Calculated properties

[r2SCAN meta-GGA] SiO2 (P6222): volume per atom = 13.7 A^3/atom; vs measured: volume = 13.23 Å³/atom (diffraction)
[GGA-PBEsol] carbon dioxide (P6₂22, no. 180): volume per atom = 8.1 A^3/atom; vs measured: CO2 (Pa-3): volume = 14.82 Å³/atom (150 K, diffraction)
[MACE-MPA-0 (machine-learned potential)] double perovskite Ba2ScNbO6 (Fm-3m): volume per atom = 14.4 A^3/atom
[GGA-PBEsol] Sc₃GaN₄ (Pmmm, no. 47): volume per atom = 10.8 A^3/atom